| Crystal | Symmetry | Case | Theory | Remark | Electron affinity [eV] | measured |
|---|---|---|---|---|---|---|
| wurtzite indium nitride(11-20) | P63mc | 7.2 Å thick | PBE | - | 4.82 | InN (P63mc): electron affinity 5.8 eV (approximate) |
| TiSiC2(11-20) | P3m1 | 4.9 Å thick | RPBE | - | 3.66 | - |
| NbAs (niobium arsenide) | I41md | (1 0 0)-oriented surface, 3.4 Å thick | HSE06 | - | 4.77 | - |
| beta-silicon carbide(1 1 0) | - | slab thickness 4.6 Å, H-passivated | HSE06@PBE | - | 2.18 | - |
| zinc-blende SiGe | F-43m | (110) surface, 15.9 Å film, hydrogen-capped | PBEsol | - | 3.60 | - |
| RbBr (rubidium bromide) | - | thin (001)-oriented layer, around 10 angstroms thick, outermost rubidium swapped out for cesium | PBE | - | 1.15 | - |
| MoSTe | R3m | ultrathin sheet, 1 layer thick | LDA | doubtful | 3.58 | - |
| barium gallium arsenide (BaGa2As2) | P21/c | (0 1 0)-oriented surface, 14.8 Å thick | BLYP+D3 | - | 1.99 | - |
| zinc-blende CdTe | F-43m | (110) surface, 9.3 Å film | PBEsol | - | 3.83 | CdTe (zinc blende, F-43m): electron affinity 4.3 eV |
| Hg2SSe | P3m1 | (11-20) surface, 8.5 Å film | RPBE | - | 4.47 | - |
| diamond cubic silicon(0 0 1) | - | slab thickness 4.1 Å, H-passivated | SCAN | - | 3.38 | - |
| indium gallium arsenide (InGa5As6) | P31m | (10-10)-oriented surface, 6.1 Å thick | PBEsol | - | 4.50 | - |
| ordered In0.5Ga0.5Se0.5Te0.5(1 0 0) | C2 | 8.4 Å thick | LDA | - | 4.22 | - |
| hafnium tin sulfide (HfSn2S6) | - | ultrathin sheet | LAK | - | 5.44 | - |
| wurtzite zinc oxide(10-10) | P63mc | 14.2 Å thick | PBE+D4 | - | 4.99 | electron affinity 4.6 eV ((10-10) face) |
| ordered Sn0.25Si0.75C(11-20) | P3m1 | 8.1 Å thick | PBE | - | 4.67 | - |
| BiSb3Se2Te4 | - | neutral missing Se atom (next to 1 Bi and 5 Sb) in a sheet, 20-atom host supercell | HSEsol | - | 4.17 | - |
| InGaZnO4 (IGZO) | R3m | (11-20)-oriented surface, 6.7 Å thick | r²SCAN | - | 4.40 | - |
| corundum-type In2O3 | R-3c | (0001) surface, 9.8 Å film | PBEsol | - | 5.20 | In2O3 (Ia-3): electron affinity 4.5 eV |
| ordered Hf0.5Zr0.5O2(1 1 0) | I41/a | 7.1 Å thick | TPSS | - | 2.09 | - |
| CdBaPF(1 0 0) | P4/nmm | 10.9 Å thick | PBE+D3(BJ) | - | 2.55 | - |
| GaBSb2(11-20) | P3m1 | 4.0 Å thick | PBE+D3 | - | 3.92 | - |
| o-silicon phosphide | - | ultrathin sheet, 1 layer thick | PBEsol+D3 | - | 4.21 | - |
| K-Mg-Bi compound KMgBi | - | thin (100)-oriented layer, approximately 7 Å thick, indexed in the ordered unit cell, with In on the outermost K sites | PBEsol | - | 4.37 | - |